Calculated properties

We ran r2SCAN on the (010) surface plane of monoclinic FeNiB2 (space group P2_1/m) (7.5 Å thick film) (remark: doubtful: the gap is so narrow that the bands may be crossed or inverted) and found that its computed E_gap is 0.08 eV.

We ran PBEsol on cubic Ag3Pd (space group Pm-3m) and found that its mean atomic volume is 16.0 Å³ per atom.

We ran MACE-MPA-0 (machine-learned potential) on the (110) surface plane of tetragonal Mn2ZnAl (space group P4/mmm) (5.7 Å thick film) and found that its E_surf is 1.66 J m-2.

We ran PBEsol on monoclinic K2Ag4S3 (space group C2/m) and found that its mean atomic volume is 22.0 Å³ per atom. As measured, it has a volume of 22.82 Å³/atom (diffraction).

When the Ge_Ga defect (site 1 of 4) in rhombohedral Ga4Al3PAs6 (space group R3m) (x_Ge = 25%) is calculated with PBE (remark: doubtful), the total spin magnetic moment of the cell is 0.076 μB and the maximum site-projected spin moment is 0.047 μB.

When the B_C defect in a sheet of C (x_B = 12.5%) is calculated with PBE, the out-of-plane distance between the outermost atoms is 0.000 Å, the average distance from the dopant site to its 3 nearest neighbors is 1.495 Å and the relative change in area per atom is 4.362 %.

When the neutral O_i defect in cubic Cu (space group Fm-3m) (periodic cell with 27 atoms) is calculated with PBEsol, the displacement d_max of the most displaced host atom is 0.159 Å.

We ran r²SCAN+rVV10+SOC on orthorhombic Zr3TiGe4Si4 (space group C222) (remark: doubtful: it includes the strain energy of another functional's geometry) and found that its ΔE_f is -0.52 eV per atom.